Simulation summary

| Crystal | Space group | System | Theory | Remark | Result | expt. |
|---|---|---|---|---|---|---|
| orthorhombic B19 nitinol | - | - | r²SCAN | - | density of electronic states g(E) within roughly 0.2 eV on either side of the Fermi level 0.815 states/eV per atom; mean magnitude of the group velocity on the Fermi surface 3.037 10⁵ m/s | - |
| HfTiNi6 | Cmmm | - | GGA-PBEsol | - | wavenumber of the lowest-lying optical phonon at the Brillouin zone centre (negative if imaginary) 102.3 cm-1 | - |
| ZrVN2 | P-6 | - | PET-MAD-S 1.6 (machine-learned potential) | - | C44 125.4 GPa; Poisson's ratio (Voigt–Reuss–Hill average) 0.255; longitudinal acoustic velocity (polycrystalline average) 8.219 km/s; transverse acoustic velocity vT in polycrystalline form 4.712 km/s; Debye temperature derived from elastic moduli 697.1 K | - |
| tolovkite (IrSbS) | P2_13 | - | PET-OMat-S+D3(BJ) (machine-learned potential) | - | mean atomic volume 18 Å3/atom | IrSbS (Pca21): volume 18.23 Å³/atom (diffraction) |
| Cd2ZnSeTe2 | Imm2 | - | GGA-PBEsol | - | mean atomic volume 30 Å3/atom | - |
| NaAlTe2 | I-42d | - | GGA-PBEsol | - | wavenumber of the lowest-lying optical phonon at the Brillouin zone centre (negative if imaginary) 33.80 cm-1; mean high-frequency relative permittivity 5.930; zero-frequency electronic refractive index (directional average) 2.435; double refraction (ne − no) -0.017 | - |
| ZnS (zinc sulfide) | I4/m | - | N12 | - | calculated minimum direct band gap 2.530 eV | ZnS (sphalerite, F-43m): band gap 3.6 eV (at Γ) |
| Al5As2Sb3 | R3m | - | r²SCAN | - | ΔHf -0.4 eV atom⁻¹ | - |
| Cu2ZrS3 | C2/m | - | HISS | - | calculated E_gap 1.9 eV | - |
| Li2HgBr2I2 | P1 | - | HSE | - | wavenumber of the lowest-lying optical phonon at the Brillouin zone centre (negative if imaginary) 33.89 cm-1 | - |
| TiSe2 (titanium diselenide) | Fd-3m | - | GGA-PBEsol | - | ΔHf -1.1 eV atom⁻¹ | - |
| Rh3Ga2Al | P4/mmm | in the Co3Ga2Al lattice | r²SCAN | - | density of electronic states g(E) within roughly 0.2 eV on either side of the Fermi level 0.241 states/eV per atom | - |
| NbHfCN | I-4m2 | - | GGA-PBEsol | - | mean atomic volume 11 Å3/atom | - |
| PtAg3 | Pm-3m | - | rVV10 | - | density of electronic states g(E) within roughly 0.2 eV on either side of the Fermi level 0.320 states/eV per atom; mean magnitude of the group velocity on the Fermi surface 8.926 10⁵ m/s | - |
| BaMgGa3 | I-4m2 | - | PET-MAD-S 1.6 (machine-learned potential) | - | compression modulus 43 GPa | - |
| MoNiAl2 | Fm-3m | - | AM05 | - | mean atomic volume 13 Å3/atom | - |
| CeCoIrGe2 | I-4m2 | - | LDA | - | total magnetic moment per atom 0.1 μB per atom | - |
| Ga4BAs4Sb | R3m | - | r²SCAN+D4 | - | calculated E_gap 0.0 eV | - |
| ScAl3Ir4 | Im-3m | - | PET-OMAD-S (machine-learned potential) | - | polycrystalline shear modulus in the Voigt-Reuss-Hill approximation 114.7 GPa; modulus of elasticity (Hill average) 292.1 GPa; highest zone-center phonon frequency of the computed cell 341.9 cm-1; mixing enthalpy with respect to Pm-3m ScIr and Pm-3m AlIr -9.161 meV/atom; Poisson's ratio (Voigt–Reuss–Hill average) 0.274; longitudinal acoustic velocity (polycrystalline average) 5.272 km/s | - |
| Zr2MoCu | P4/mmm | in the Zr2MoAu lattice | MACE-MPA-0 (machine-learned potential) | without LO-TO splitting | highest Γ-point phonon frequency 161 cm-1 | - |
| AgNi2Si | I4/mcm | - | r²SCAN-L | doubtful: it includes the strain energy of another functional's geometry | ΔHf 0.0 eV atom⁻¹ | - |
| KPN2 | Fd-3m | - | rVV10 | - | polycrystalline shear modulus in the Voigt-Reuss-Hill approximation 103.1 GPa; modulus of elasticity (Hill average) 256.9 GPa; C11 246.2 GPa; C12 129.1 GPa; C44 150.6 GPa | - |
| TaSe2 (tantalum diselenide) | R-3m | ε_[11-20] = -1.5%, uniaxial | HSE06+D3(BJ) | without LO-TO splitting | highest Γ-point phonon frequency 293 cm-1 | - |
| CdHg3Zn2Se6 | P1 | - | Stillinger-Weber (force field) | - | mean atomic volume 26 Å3/atom | - |
| Sr2ScRuO6 | Fm-3m | - | HSEsol | not the ground state | polycrystalline shear modulus in the Voigt-Reuss-Hill approximation 104.6 GPa; modulus of elasticity (Hill average) 263.2 GPa; C11 362.2 GPa; C12 91.40 GPa; C44 87.91 GPa; maximum atom-resolved spin moment 1.795 μB | Sr2ScRuO6 (P21/c): ordered moment 1.97 μB (for Ru, 3 K, neutron powder diffraction) |
| CdSe | Fm-3m | +1.2% biaxial strain in the (110) plane | r²SCAN | - | wavenumber of the lowest-lying optical phonon at the Brillouin zone centre (negative if imaginary) 70.47 cm-1 | - |
| Ga2SbS4 | I4/m | - | optB86b-vdW | doubtful: a missing or small moment may come from starting with too little spin, or none | calculated E_gap 0.0 eV | - |
| CsNaC2 | Pmmn | - | HSE06+BSE | - | binding energy of the first direct exciton 1.333 eV; EX (lowest bright state) 4.201 eV; RI at 589 nm (incl. excitons) 1.898 | - |
| Ti6Ga2N | P-3m1 | - | GGA-PBEsol | - | density of electronic states g(E) within roughly 0.2 eV on either side of the Fermi level 1.062 states/eV per atom; C11 199.6 GPa; C12 138.7 GPa; C13 80.47 GPa; C33 279.9 GPa; C44 48.89 GPa | - |
| Ca2AuP | R3m | in the Ba2AuP lattice | LDA | - | calculated minimum direct band gap 1.305 eV | - |
| BaSn2 | P-3m1 | - | r²SCAN+rVV10 | - | mean atomic volume 35 Å3/atom | volume 34.65 Å³/atom (293 K, diffraction) |
| ZrFe5 | F-43m | - | GGA-PBEsol | - | C44 98.02 GPa; highest zone-center phonon frequency of the computed cell 412.7 cm-1; maximum atom-resolved spin moment 2.860 μB; Poisson's ratio (Voigt–Reuss–Hill average) 0.293; longitudinal acoustic velocity (polycrystalline average) 6.085 km/s; transverse acoustic velocity vT in polycrystalline form 3.291 km/s | - |